Calculated properties

Ge5Sn4Zr (space group R3m, #160)
functional: MACE-MPA-0 (machine-learned potential)
elastic stiffness coefficient c44: 3.38 GPa
νH: 0.416

rhombohedral boron nitride
functional: GFN1-xTB (tight binding)
remark: without LO-TO splitting
highest-frequency Γ mode without LO–TO splitting: 1255 cm^-1
experiment: highest zone-centre phonon = 1366 cm⁻¹ (rhombohedral, ABC stacking, powder, Raman spectroscopy)

CuFPSn (space group P4/mmm, #123)
functional: DFT-PBE
density of states within about 0.2 eV of the Fermi energy: 0.154 states/eV per atom
average vF: 11.51 10⁵ m/s
VRH shear modulus G: 34.08 GPa
E_Hill: 87.28 GPa
elastic stiffness coefficient c11: 87.46 GPa
elastic stiffness coefficient c12: 33.75 GPa

HfN5NbTi3 (space group I4mm, #107)
functional: LAK
density of states within about 0.2 eV of the Fermi energy: 0.370 states/eV per atom